Calculated properties

Within r2SCAN+rVV10, FeGe2 in I4/mcm is found to have a D(E) averaged from about 0.4 eV below to about 0.4 eV above EF of 0.400 states/eV per atom, a spin polarisation in the vicinity of the Fermi level of -5.75 % and a maximum local spin moment of 2.007 μ_B. Experiment gives it an ordered moment of 1 μB (for Fe, 4.2 K, approximate).

Within r2SCAN, a Pd_Cu^0 center in NbPd6Cu in P4/mmm (32-atom supercell) is found to have a D(E) averaged from about 0.4 eV below to about 0.4 eV above EF of 0.743 states/eV per atom.

Sr2LaFe3O9 in P-3m1 was studied in PBEsol, where its D(E) averaged from about 0.4 eV below to about 0.4 eV above EF equals 0.327 states/eV per atom, its spin polarisation in the vicinity of the Fermi level equals -50.89 % and its maximum local spin moment equals 2.684 μ_B. In the lab, Sr2LaFe3O9 (phase not stated) shows an ordered moment of 2.8 μB (for Fe, Fe5+ site, charge-ordered state, approximate, neutron diffraction).

Within HISS, Mn substituting for Nb in TiTa6Nb2 in P-3m1 (1 in 8) is found to have a D(E) averaged from about 0.4 eV below to about 0.4 eV above EF of 0.942 states/eV per atom.

Sc3Ru2Au in P4/mmm was studied in HSE12s, where its D(E) averaged from about 0.4 eV below to about 0.4 eV above EF equals 0.351 states/eV per atom.

A Ni_W center in WRh3 in P63/mmc (substitution level 1/6) was studied in HSE06, where its D(E) averaged from about 0.4 eV below to about 0.4 eV above EF equals 0.529 states/eV per atom, its spin polarisation in the vicinity of the Fermi level equals 3.22 %, its M_tot per cell equals 1.988 μ_B and its maximum local spin moment equals 1.537 μ_B.

A V_O^0 center (next to 3 Fe and 1 Zn) in MnZnFe4O8 in F-43m (28-atom supercell) was studied in PBEsol, where its D(E) averaged from about 0.4 eV below to about 0.4 eV above EF equals 0.713 states/eV per atom, its spin polarisation in the vicinity of the Fermi level equals -68.25 %, its M_tot per cell equals 18.01 μ_B and its maximum local spin moment equals 3.628 μ_B.

Within r2SCAN, a B_i^0 center in Y8GeAs4S3 in R-3m (32-atom supercell) is found to have a D(E) averaged from about 0.4 eV below to about 0.4 eV above EF of 0.232 states/eV per atom.

Hf2Sn in Cmcm was studied in r2SCAN, where its D(E) averaged from about 0.4 eV below to about 0.4 eV above EF equals 0.550 states/eV per atom.

Within r2SCAN+SOC, Y4ZnAl3 in P4/mmm is found to have a D(E) averaged from about 0.4 eV below to about 0.4 eV above EF of 0.448 states/eV per atom.

PtCu6 in R-3 was studied in r2SCAN+rVV10, where its D(E) averaged from about 0.4 eV below to about 0.4 eV above EF equals 0.306 states/eV per atom.

Within r2SCAN, a Zn_Ga center (site 1 of 2) in Sr2AgGa3 in Fmmm (substitution level 1/18) is found to have a D(E) averaged from about 0.4 eV below to about 0.4 eV above EF of 0.555 states/eV per atom.

A Bi_Hf center (site 3 of 5) in Hf5ZrV2N8 in P4mm (10% Bi substitution) was studied in r2SCAN, where its D(E) averaged from about 0.4 eV below to about 0.4 eV above EF equals 0.347 states/eV per atom, its spin polarisation in the vicinity of the Fermi level equals 29.41 %, its M_tot per cell equals 7.058 μ_B and its maximum local spin moment equals 1.753 μ_B.

MnSn2 (manganese distannide) in I4/mcm was studied in HSE06, where its D(E) averaged from about 0.4 eV below to about 0.4 eV above EF equals 0.449 states/eV per atom, its spin polarisation in the vicinity of the Fermi level equals -20.26 % and its maximum local spin moment equals 4.286 μ_B. Experiment gives it an ordered moment of 2.33 μB (for Mn, neutron diffraction).

Within SOGGA11, a Cr_V center (15-fold site) in V3C in Cmcm (substitution level 1/18) is found to have a D(E) averaged from about 0.4 eV below to about 0.4 eV above EF of 0.588 states/eV per atom.

A V_Mg^0 center in Mg2NiCu3 in R-3m (24-atom supercell) was studied in PBEsol, where its D(E) averaged from about 0.4 eV below to about 0.4 eV above EF equals 0.429 states/eV per atom.